DFT results

Zn₃Cd₂S₃Se₂ [#160]
functional: r²SCAN+D3(BJ)
calculated max. energy gap near E_F: 1.186 eV
calculated energy of the lowest unoccupied state relative to the highest occupied state: 1.186 eV

B₅N₄P [#44]
functional: HSE06
calculated max. energy gap near E_F: 1.374 eV
calculated energy of the lowest unoccupied state relative to the highest occupied state: 1.374 eV

MgLa2GeO6 [R-3], Sn substituting for Mg, 1 in 4
functional: LDA
calculated max. energy gap near E_F: 2.156 eV
calculated energy of the lowest unoccupied state relative to the highest occupied state: 1.945 eV

Al₂SiS [#122], nickel-for-aluminum substitution (NiAl), 1-in-32 replacement
functional: r²SCAN+rVV10
calculated max. energy gap near E_F: 0.630 eV
calculated energy of the lowest unoccupied state relative to the highest occupied state: 0.630 eV

palmierite-type V₂Sr₃O₈, tantalum-for-vanadium substitution (Ta_V), 1-in-4 replacement
functional: PBEsol
calculated max. energy gap near E_F: 3.648 eV
calculated energy of the lowest unoccupied state relative to the highest occupied state: 3.648 eV
measured: undoped V2Sr3O8 (R-3m): band gap = 3.45 eV (powder, 295 K, UV-visible diffuse reflectance)

Al₅In₃P₈ [#160]
functional: r²SCAN+D3(BJ)
calculated max. energy gap near E_F: 1.543 eV
calculated energy of the lowest unoccupied state relative to the highest occupied state: 1.543 eV

double perovskite Mn₂CrSbO₆, neutral antimony vacancy (VSb), 40 atoms/cell
functional: HSE06
remark: not the ground state
calculated max. energy gap near E_F: 1.259 eV
calculated energy of the lowest unoccupied state relative to the highest occupied state: 0.000 eV
net spin magnetisation per cell: 47 μ_B
largest on-site spin moment: 4.572 μ_B

Mg₂CaN₂ [#164], arsenic-for-nitrogen substitution (AsN), 1-in-18 replacement
functional: HSE03
calculated max. energy gap near E_F: 2.536 eV
calculated energy of the lowest unoccupied state relative to the highest occupied state: 2.536 eV
measured: undoped Mg2CaN2 (P-3m1): band gap = 3.25 eV (powder, optical reflectance)

Sn3GeS4Se4, sheet
functional: r2SCAN
calculated max. energy gap near E_F: 0.828 eV
calculated energy of the lowest unoccupied state relative to the highest occupied state: 0.828 eV

Zn₅Mg₂STe₆ [#160]
functional: LDA
calculated max. energy gap near E_F: 0.409 eV
calculated energy of the lowest unoccupied state relative to the highest occupied state: 0.409 eV

HgCd₇S₄Se₄ [#1], neutral selenium vacancy (VSe) (site 2 of 4), 32 atoms/cell
functional: HSEsol
calculated max. energy gap near E_F: 1.688 eV
calculated energy of the lowest unoccupied state relative to the highest occupied state: 1.688 eV

spinel Ga₂ZnO₄
functional: PBEsol
calculated max. energy gap near E_F: 2.502 eV
calculated energy of the lowest unoccupied state relative to the highest occupied state: 2.502 eV